Computed values

DFT (PBEsol) run on Ge3Pb6C (space group R3m) finished: volume = 30.7 Å³ per atom
GAM run on Ga4N2PAs (space group P3m1), P3m1-type order, 20% pairs of dissimilar atoms (remark: doubtful: it includes the strain energy of another functional's geometry) finished: energy relative to the P3m1 order with 40% unlike pairs = -17.47 meV/atom
HSE06 hybrid DFT run on V7Cu (space group Im-3m) finished: calculated band gap = 0.00 eV
PBEsol+D3(BJ) run on ZnGaF5 (space group Immm), -1.5% [100] uniaxial strain finished: mean electron effective mass = 0.42 electron masses
EAM (force field) run on Fe5Co2Ni (space group Cmm2), +2% strain along the [100] axis, no transverse cell relaxation finished: energy relative to the unstrained cell = 2.875 meV/atom, uniaxial stress, positive in tension = 3.985 GPa
PET-OMat-S (machine-learned potential) run on ordered Al0.5Ga0.5AsN2 (space group I-4) finished: formation energy = 0.15 eV per atom
DFT (PBEsol) run on FeSi-type RhSn, at 1.5 gigapascals finished: volume = 16.7 Å³ per atom [expt.: RhSn (P213) at ambient pressure: volume 16.92 Å³/atom (diffraction)]
PET-MAD-S 1.6 (machine-learned potential) run on Ru4CuGa5 (space group P4/mmm) (remark: without LO-TO splitting) finished: highest zone-center phonon frequency = 235 cm⁻¹
r2SCAN+D3(BJ) run on Hf3PtS4Te4 (space group P2/m), +3% biaxial strain in (100), no Poisson relaxation finished: density of states within about 0.4 eV of the Fermi level = 0.227 states/eV per atom, energy relative to the unstrained cell = 16.41 meV/atom, mean in-plane stress, positive in tension = 3.175 GPa
DFT (PBEsol) run on Si3As4 (space group P-43m), -4.5% [111] uniaxial strain finished: energy relative to the unstrained cell = 17.40 meV/atom, uniaxial stress, positive in tension = -5.806 GPa
r2SCAN+D3(BJ)-ATM run on C24H20Si (space group P-421c), +1% biaxial strain in the (110) plane finished: hole mass (harmonic mean over directions) = 2.753 m_e
r2SCAN+D4 run on In2Ga4PSb5 (space group P3m1) finished: calculated band gap = 0.00 eV
DFT (PBEsol) run on Ta4Nb5 (space group P-3m1) finished: formation energy = 0.00 eV per atom
HSE06 hybrid DFT run on CsCl-type MgY finished: density of states within about 0.2 eV of the Fermi level = 0.967 states/eV per atom, mean Fermi velocity = 3.870 10⁵ m/s, shear modulus (Hill average) = 27.57 GPa, Young's modulus (Hill average) = 68.46 GPa, elastic constant C11 = 60.76 GPa, elastic constant C12 = 35.87 GPa [expt.: shear modulus 26.8 GPa (Voigt average from measured stiffnesses), C11 53.3 GPa, C12 36.4 GPa]
DFT (PBEsol) run on Li2HgSnS2Te2 (space group P1) finished: formation energy = -0.54 eV per atom
HSEsol run on InN (space group P42/mnm) finished: calculated smallest direct gap = 0.711 eV, hole mass (harmonic mean over directions) = 0.190 m_e [expt.: InN (wurtzite, P63mc): band gap 0.7 eV (298 K, approximate)]